First-principles data

| Formula | Symmetry | Functional | Volume [Å³ per atom] | experimental value |
|---|---|---|---|---|
| V₂W₁₅In₂ | No. 123 | r²SCAN | 16.7 | - |
| KVO₂(OH)₂ | No. 19 | r²SCAN | 13.4 | - |
| Ni8Al2P | I4/mmm | r²SCAN | 11.1 | - |
| Ag₄Ga₃AlTe₈ | No. 81 | r²SCAN+rVV10 | 30.2 | - |
| B2 OsSi | - | r²SCAN | 12.7 | OsSi (P213): volume = 13.22 Å³/atom (diffraction) |
| LiCuAl₂S₄ | No. 82 | r²SCANh | 18.9 | - |
| IrTaO₄ | No. 14 | HSE06 | 11.3 | - |
| Zn₅I₂O₁₂ | No. 148 | r²SCAN | 11.1 | - |
| BaAgAsS3 | P213 | r²SCAN | 31.4 | - |
| monoclinic YO(OH) | - | r²SCAN | 11.0 | - |
| Mg₃Ag₅ | No. 115 | LDA | 16.6 | - |
| Ca₂AuC₈ | No. 12 | r²SCAN | 14.2 | - |